Simulation summary

crystal & symmetry & method & remark & result & observed \\
\hline
Au & Fm-3m & PET-OMAD-S (machine-learned potential) & - & G_H 17.57 GPa; E_Hill 50.86 GPa; elastic stiffness constant C11 176.6 GPa; elastic stiffness constant C12 152.9 GPa; elastic stiffness constant C44 22.94 GPa & shear modulus 27 GPa (approximate value), Young's modulus 80 GPa (fcc, 293 K), C11 186 GPa (single crystal, 298 K, adiabatic), C12 163 GPa (single crystal, 300 K), C44 42 GPa (fcc, 298 K) \\
zincblende indium(III) phosphide & F-43m & DFT (LDA) & - & G_H 34.10 GPa; E_Hill 88.20 GPa; elastic stiffness constant C11 101.0 GPa; elastic stiffness constant C12 56.24 GPa; elastic stiffness constant C44 45.20 GPa; ν (Hill average) 0.293 & shear modulus 33 GPa, Young's modulus 89 GPa, C11 102 GPa (zincblende), C12 57.6 GPa (single crystal, 298 K), C44 46 GPa (single crystal, 298 K), Poisson's ratio 0.36 \\
TiZrCN & P4mm & SevenNet-0 (machine-learned potential) & - & G_H 130.7 GPa; E_Hill 332.0 GPa; elastic stiffness constant C11 419.1 GPa; elastic stiffness constant C12 212.5 GPa; elastic stiffness constant C13 115.8 GPa; elastic stiffness constant C33 447.3 GPa & TiZrCN (alloy, Fm-3m): Young's modulus 430 GPa (sound velocity) \\
AsIn3P2 & I-4m2 & SevenNet-l3i5 (machine-learned potential) & - & G_H 29.43 GPa; E_Hill 74.90 GPa; elastic stiffness constant C11 96.18 GPa; elastic stiffness constant C12 27.44 GPa; elastic stiffness constant C13 39.50 GPa; elastic stiffness constant C33 88.50 GPa & - \\
Hg2SSe & P3m1 & Stillinger-Weber (force field) & - & G_H 21.30 GPa; E_Hill 57.09 GPa; elastic stiffness constant C11 89.76 GPa; elastic stiffness constant C12 46.86 GPa; elastic stiffness constant C13 42.13 GPa; elastic stiffness constant C33 93.58 GPa & - \\
O2PtRb3 & P42/mnm & DFT (PBE) & doubtful & G_H 9.52 GPa; E_Hill 25.56 GPa; elastic stiffness constant C11 51.93 GPa; elastic stiffness constant C12 35.14 GPa; elastic stiffness constant C13 15.13 GPa; elastic stiffness constant C33 29.66 GPa & - \\
CdO7V2Zn & C2 & DFT (PBEsol) & - & G_H 23.94 GPa; E_Hill 66.63 GPa; highest Γ-point phonon frequency of the simulation cell 902.9 1/cm; E_mix (ref. Zn2V2O7 and Cd2V2O7, both C2/m) 7.516 meV per atom; ν (Hill average) 0.392; longitudinal acoustic velocity (polycrystalline average) 5.423 km s⁻¹ & - \\
ZnTe & F-43m & DFT (r2SCAN) & - & G_H 25.25 GPa; E_Hill 64.82 GPa; elastic stiffness constant C11 71.76 GPa; elastic stiffness constant C12 38.96 GPa; elastic stiffness constant C44 33.72 GPa; ν (Hill average) 0.283 & shear modulus 23.4 GPa, Young's modulus 61.1 GPa, C11 71.34 GPa (cubic, single crystal, 298 K), C12 40.9 GPa (cubic), C44 31.2 GPa (300 K), Poisson's ratio 0.3 \\
C3TaV2 & Immm & PET-MAD-S 1.6 (machine-learned potential) & - & G_H 131.0 GPa; E_Hill 331.9 GPa; highest Γ-point phonon frequency of the simulation cell 636.3 1/cm; E_mix (ref. TaC and VC, both Fm-3m) 10.52 meV per atom; ν (Hill average) 0.267; longitudinal acoustic velocity (polycrystalline average) 6.739 km s⁻¹ & - \\
GeSiSn2 & Imm2 & DFT (PBE) & doubtful & G_H 31.72 GPa; E_Hill 77.95 GPa; ν (Hill average) 0.229; H_V (empirical estimate) 4.789 GPa; longitudinal acoustic velocity (polycrystalline average) 4.332 km s⁻¹; polycrystalline transverse sound velocity 2.569 km s⁻¹ & - \\
Cu7Pd & Pmmm & MACE-MPA-0 (machine-learned potential) & - & G_H 50.68 GPa; E_Hill 135.4 GPa; ν (Hill average) 0.336 & - \\
WMoTe4 & P-6m2 & rev-vdW-DF2 & - & G_H 32.12 GPa; E_Hill 76.12 GPa; elastic stiffness constant C11 129.8 GPa; elastic stiffness constant C12 28.42 GPa & - \\
H2KNa & P4/mmm & DFT (PBE) & - & G_H 13.49 GPa; E_Hill 32.23 GPa; E_mix (ref. NaH and KH, both Fm-3m) 54.59 meV per atom; ν (Hill average) 0.195; longitudinal acoustic velocity (polycrystalline average) 5.007 km s⁻¹; polycrystalline transverse sound velocity 3.083 km s⁻¹ & - \\
GePt2Si & P21/m & PET-OMat-S (machine-learned potential) & - & G_H 50.21 GPa; E_Hill 135.9 GPa & - \\
Sb4Se2STe3 & C2/m & SevenNet-l3i5 (machine-learned potential) & - & G_H 8.73 GPa; E_Hill 21.42 GPa; highest Γ-point phonon frequency of the simulation cell 193.3 1/cm; E_mix (ref. Sb4Se3Te3 and Sb4S3Te3, both P-1) 2.157 meV per atom & - \\
Ba3EuO4 & Pm-3m & MACE-MPA-0 (machine-learned potential) & - & G_H 39.21 GPa; E_Hill 99.02 GPa; highest Γ-point phonon frequency of the simulation cell 220.9 1/cm; ν (Hill average) 0.263; longitudinal acoustic velocity (polycrystalline average) 4.407 km s⁻¹; polycrystalline transverse sound velocity 2.500 km s⁻¹ & - \\
NaAgTiWO6 & R3 & CHGNet 0.3.0 (machine-learned potential) & - & G_H 35.56 GPa; E_Hill 95.36 GPa; elastic stiffness constant C11 171.6 GPa; elastic stiffness constant C12 76.53 GPa; elastic stiffness constant C13 62.09 GPa; elastic stiffness constant C33 156.6 GPa & - \\
Pd4GeSi3 & Pm & PET-OMat-S (machine-learned potential) & - & G_H 48.24 GPa; E_Hill 129.5 GPa; highest Γ-point phonon frequency of the simulation cell 351.5 1/cm & - \\
Al6AsP2Sb3 & Cm & PET-OMat-S (machine-learned potential) & - & G_H 31.92 GPa; E_Hill 81.00 GPa; highest Γ-point phonon frequency of the simulation cell 397.1 1/cm; E_mix (ref. Al2AsSb and Al2PSb, both R3m) -0.777 meV per atom; ν (Hill average) 0.269; H_V (empirical estimate) 4.820 GPa & - \\
Nb (niobium metal) & Im-3m & PET-OMAD-S (machine-learned potential) & - & G_H 22.19 GPa; E_Hill 63.39 GPa; elastic stiffness constant C11 196.3 GPa; elastic stiffness constant C12 123.0 GPa; elastic stiffness constant C44 15.66 GPa & shear modulus 37.2 GPa (293 K, isotropic aggregate), Young's modulus 100 GPa (bcc), C11 247 GPa (single crystal, 300 K), C12 134 GPa (cubic, single crystal, 298 K), C44 28.7 GPa (single crystal, 300 K) \\
AlAs5Ga4 & Cm & MACE-MPA-0 (machine-learned potential) & - & G_H 33.77 GPa; E_Hill 87.01 GPa; ν (Hill average) 0.288; H_V (empirical estimate) 5.100 GPa; longitudinal acoustic velocity (polycrystalline average) 4.866 km s⁻¹; polycrystalline transverse sound velocity 2.655 km s⁻¹ & - \\
Mn2Fe2Pt5Ni7 & P2 & PET-OMat-S (machine-learned potential) & - & G_H 90.54 GPa; E_Hill 229.6 GPa; highest Γ-point phonon frequency of the simulation cell 269.2 1/cm; E_mix (ref. Fe4Pt5Ni7 and Mn4Pt5Ni7, both Cmm2) -1.012 meV per atom & - \\
TaNbN2 & Pc & SevenNet-0 (machine-learned potential) & - & G_H 146.8 GPa; E_Hill 382.7 GPa; highest Γ-point phonon frequency of the simulation cell 535.2 1/cm; E_mix (ref. NbN and TaN, both I41md) -6.247 meV per atom; ν (Hill average) 0.303; longitudinal acoustic velocity (polycrystalline average) 6.766 km s⁻¹ & - \\
CaMgO8Ti4 & Amm2 & MACE-MPA-0 (machine-learned potential) & - & G_H 69.92 GPa; E_Hill 186.6 GPa; highest Γ-point phonon frequency of the simulation cell 545.5 1/cm; E_mix (ref. CaTi2O4 and MgTi2O4, both Cmcm) 9.856 meV per atom; ν (Hill average) 0.335; longitudinal acoustic velocity (polycrystalline average) 8.079 km s⁻¹ & - \\